Computed values

formula & space group & measured & method & computed band gap [eV] \\
\hline
PbCH$_5$SBr$_3$ & Pm & - & HSE06 hybrid DFT & 2.5 \\
Tl2ScSbTe4 & P2/m & - & r2SCAN+rVV10 & 0.3 \\
La$_4$Mn$_3$Sb$_8$ & I$\bar{4}$2m & - & HSE06 hybrid DFT & 0.0 \\
YMnCuGe$_2$ & I$\bar{4}$m2 & - & r2SCAN meta-GGA & 0.0 \\
U$_2$Ni$_3$CuSi$_4$ & P$\bar{4}$m2 & - & r2SCAN meta-GGA & 0.0 \\
C$_4$H$_{16}$Mn$_2$N$_2$O$_{14}$P$_2$ & P2$_1$/c & - & r2SCAN+U+rVV10 & 2.5 \\
Pd$_{12}$Au$_3$Zn & P4/mmm & - & r2SCAN meta-GGA & 0.0 \\
Ni$_2$O(PO$_4$) & Pnma & - & HSE06 hybrid DFT & 0.3 \\
Na$_2$Mg$_2$NiH$_6$ & Pnma & - & HSE06 hybrid DFT & 2.6 \\
TlAlTe$_2$ & I4/mcm & - & HSE06 hybrid DFT & 1.0 \\
RbSrSbCl6 & P312 & - & HSE06 hybrid DFT & 4.4 \\
Sr$_2$AgGe$_3$ & Fmmm & - & r2SCAN meta-GGA & 0.0 \\
Sc3CoRu2Sn3 & P-62m & - & HSE06 hybrid DFT & 0.0 \\
C$_{10}$H$_{20}$I$_8$S$_4$ & P$\bar{1}$ & - & HSE06 hybrid DFT & 2.8 \\
MgB7 & Imma & band gap = 1.9 eV (single crystal, UV-vis spectroscopy) & GW (G0W0@r2SCAN) & 2.3 \\
CrSnS$_2$ & C2/m & - & HSE06 hybrid DFT & 0.0 \\
CrAs$_4$ & C2/c & - & r2SCAN meta-GGA & 0.0 \\
Ge$_{64}$O & P$\bar{4}$3m & - & HSE06 hybrid DFT & 0.0 \\
Cu$_2$HgSnS$_4$ & I$\bar{4}$2m & band gap = 0.83 eV (powder, UV/Vis/NIR diffuse reflectance) & HSE06 hybrid DFT & 0.7 \\
Cs$_3$PtH$_5$ & P4/mbm & - & HSE06 hybrid DFT & 3.0 \\
V$_5$W(PO$_4$)$_6$ & P1 & - & HSE06 hybrid DFT & 1.6 \\
CsAg2SbCl6 & R3 & - & HSE06 hybrid DFT & 3.9 \\
Cs$_3$Rb$_2$NpO$_6$ & C2/m & - & r2SCAN meta-GGA & 1.5 \\
BiIn2Se4 & I4/m & - & r2SCAN+rVV10 & 1.1 \\